Simulation summary

Q: What does PBEsol give for CoNi [P-6m2, #187]?
A: The a-axis lattice constant is 2.452 Å, the c-axis length is 3.989 Å, the ρ_calc is 9.403 g cm⁻³, the mean nearest-neighbour distance is 2.446 Å and the separation of the closest pair of atoms is 2.446 Å.

Task: estimate the r2SCAN+rVV10 result for a Pd dopant on a Sb site in Sb2Se2Te [R-3m, #166] (on 1 of 14 sublattice sites).
Answer: a-axis lattice constant 4.085 Å, c-axis length 29.37 Å, mean dopant–neighbour distance over the 6 closest atoms 2.733 Å and lattice volume change on a per-atom basis -2.829 %

Task: estimate the PBEsol result for GdMnGe2O7 [Cmme, #67].
Answer: a-axis lattice constant 7.836 Å, lattice constant b 13.39 Å and c-axis length 4.759 Å

Q: What does PBEsol give for a Sn dopant on a Si site in ZnSiO3 [Ibam, #72] (doped with 12.5% tin)?
A: The a-axis lattice constant is 9.434 Å, the lattice constant b is 10.99 Å, the c-axis length is 5.494 Å, the mean dopant–neighbour distance over the 4 closest atoms is 1.932 Å and the lattice volume change on a per-atom basis is 1.641 %.

Q: What does PBEsol give for a Ni dopant on a Rh site in MnRhSi [Pnma, #62] (doped with 25% nickel)?
A: The a-axis lattice constant is 5.826 Å, the lattice constant b is 3.701 Å, the c-axis length is 7.115 Å, the mean dopant–neighbour distance over the 4 closest atoms is 2.308 Å and the lattice volume change on a per-atom basis is -3.221 %.

Task: estimate the r2SCAN result for ZrTiNi4Al2 [P4/mmm, #123].
Answer: a-axis lattice constant 4.199 Å, c-axis length 6.029 Å, ρ_calc 6.684 g cm⁻³, mean nearest-neighbour distance 2.554 Å and mean nearest-neighbour (NN) distance of zirconium for a coordination number of 14 2.793 Å

Q: What does PBEsol give for CuGa2AsS2 [I-4m2]?
A: The a-axis lattice constant is 3.830 Å and the c-axis length is 16.14 Å.

Task: estimate the HSE06+D3 result for TaV3Se10 [Pm, #6] (remark: doubtful: two programs disagree under rev-vdW-DF2).
Answer: a-axis lattice constant 6.412 Å

Task: estimate the PBEsol result for LaAu2Ge2 [Fmmm, #69].
Answer: a-axis lattice constant 6.272 Å, lattice constant b 6.246 Å, c-axis length 10.40 Å, ρ_calc 11.06 g cm⁻³, mean nearest-neighbour distance 2.696 Å and mean nearest-neighbour (NN) distance of lanthanum for a coordination number of 16 3.388 Å

Task: estimate the HSE06 result for InS [Pnnm, #58].
Answer: a-axis lattice constant 4.886 Å, lattice constant b 10.56 Å and c-axis length 3.956 Å
Measurements on it find a = 4.443, b = 10.642, c = 3.94 Å (diffraction, on the paper's own axes).

Task: estimate the r2SCAN result for a Lu dopant on a Ti site in tetragonal PbTiO3 (on 1 of 8 sublattice sites).
Answer: a-axis lattice constant 3.859 Å and mean dopant–neighbour distance over the 5 closest atoms 2.136 Å

Task: estimate the r2SCAN result for Bi substituting for Zr (site 3 of 7) in Zr7TaC4N4 [Pm] (1 in 21).
Answer: a-axis lattice constant 7.833 Å, lattice constant b 3.230 Å, c-axis length 7.909 Å, mean dopant–neighbour distance over the 6 closest atoms 2.511 Å and lattice volume change on a per-atom basis 1.543 %

Q: What does r2SCAN give for a P dopant on a S site in BiGaO2S [P4mm, #99] (on 1 of 6 sublattice sites)?
A: The a-axis lattice constant is 3.784 Å, the c-axis length is 5.690 Å, the avg. dopant–NN distance is 2.285 Å and the lattice volume change on a per-atom basis is 0.632 %.

Q: What does r2SCAN give for a Li dopant on a Zn site (site 3 of 3) in SrZn3 [C2/m, #12] (on 1 of 27 sublattice sites)?
A: The a-axis lattice constant is 9.824 Å, the lattice constant b is 5.679 Å, the c-axis length is 9.363 Å, the mean dopant–neighbour distance over the 7 closest atoms is 2.831 Å and the lattice volume change on a per-atom basis is 0.725 %.

Task: estimate the r2SCAN result for Y substituting for Zr in MgZrIrAl [F-43m] (1 in 8).
Answer: a-axis lattice constant 6.446 Å, mean dopant–neighbour distance over the 8 closest atoms 2.850 Å and lattice volume change on a per-atom basis 1.224 %

Task: estimate the r2SCAN result for TiNb2N3 [P-6m2].
Answer: a-axis lattice constant 2.936 Å and c-axis length 8.425 Å

Task: estimate the r2SCAN+D3(BJ) result for a P dopant on a S site (1-fold site) in BiSbOS2 [P4/nmm, #129] (doped with 5% phosphorus).
Answer: a-axis lattice constant 3.884 Å, c-axis length 13.78 Å, avg. dopant–NN distance 2.366 Å and lattice volume change on a per-atom basis 0.247 %

Task: estimate the r2SCAN result for Y substituting for Sc in Sc3Pt3CuGe2 [P31m] (1 in 9).
Answer: a-axis lattice constant 6.613 Å, c-axis length 3.997 Å, mean dopant–neighbour distance over the 11 closest atoms 2.981 Å and lattice volume change on a per-atom basis 1.351 %

Q: What does r2SCAN give for an Y dopant on a Sc site (site 1 of 3) in Sc3In3AlN7 [R3m, #160] (on 1 of 9 sublattice sites)?
A: The a-axis lattice constant is 3.213 Å, the c-axis length is 54.67 Å, the mean dopant–neighbour distance over the 6 closest atoms is 2.332 Å and the lattice volume change on a per-atom basis is 1.396 %.

Task: estimate the r2SCAN result for Rb substituting for Ba (site 2 of 2) in BaTiO3 [C2221] (1 in 6).
Answer: a-axis lattice constant 5.780 Å, lattice constant b 9.935 Å, c-axis length 14.07 Å, mean dopant–neighbour distance over the 12 closest atoms 2.934 Å and lattice volume change on a per-atom basis 1.138 %

Task: estimate the r2SCAN result for NbVMo6 [Amm2].
Answer: a-axis lattice constant 4.450 Å, lattice constant b 6.301 Å and c-axis length 8.891 Å

Q: What does r2SCAN give for an Au dopant on an Ir site (14-fold site) in Zr3Ir4 [R-3, #148] (on 1 of 16 sublattice sites)?
A: The a-axis lattice constant is 12.33 Å, the c-axis length is 5.586 Å, the mean dopant–neighbour distance over the 14 closest atoms is 3.018 Å and the lattice volume change on a per-atom basis is 0.656 %.

Task: estimate the r2SCAN result for SrAg2Al2 [P4/nmm, #129].
Answer: a-axis lattice constant 4.487 Å, c-axis length 10.92 Å, ρ_calc 5.397 g cm⁻³, mean nearest-neighbour distance 2.799 Å and separation of the closest pair of atoms 2.624 Å

Q: What does r2SCAN give for two-layer pseudowollastonite (CaSiO3) [C2/c]?
A: The a-axis lattice constant is 11.81 Å, the lattice constant b is 6.846 Å, the c-axis length is 10.51 Å and the conventional unit-cell parameter β is 111.3 deg.